DFT results

| formula | space group | case | method | remark | result | measured |
|---|---|---|---|---|---|---|
| Zr4PdZn | Cmmm | - | DFT-PBEsol | - | bulk modulus 120 GPa | - |
| In2SnBi2 | C2/m | - | DFT-r2SCAN | - | lattice constant a 9.137 Å; lattice constant b 5.936 Å; lattice constant c 11.55 Å; density 8.572 g/cm³; mean distance to the nearest neighbour 3.175 Å; β of the conventional cell 108.6 ° | - |
| ReNCl4 | I4 | at 2 GPa | r2SCAN+rVV10 | - | lattice constant a 7.910 Å; lattice constant c 3.956 Å; density 4.589 g/cm³; mean distance to the nearest neighbour 2.079 Å; shortest distance from Re to its first shell of neighbours 1.668 Å; longest distance from Re to its first shell of neighbours 1.668 Å | ReNCl4 (I4) at ambient pressure: a = 8.267, c = 4.051 Å (crystal structure determination) |
| Ag2AuZn3 | R-3m | - | DFT-PBEsol | - | volume 15.6 Å³ per atom | - |
| Ge7C | Pmm2 | - | DFT-r2SCAN | - | volume 19.7 Å³ per atom | - |
| cubic perovskite SrFeO3 | Pm-3m | - | TPSS | - | net magnetic moment 0.70 μB per atom | saturation moment per atom = 0.7 μB (in a saturating field, 4 K, pulsed-field magnetization along [111]) |
| La2AlGaO6 | R-3 | - | vdW-DF3-opt2 | doubtful | hole mass (harmonic mean over directions) 1.653 m_e | - |
| Hf2PtS6 | P-3m1 | - | HSE06+D3(BJ) | - | formation energy -1.43 eV per atom | - |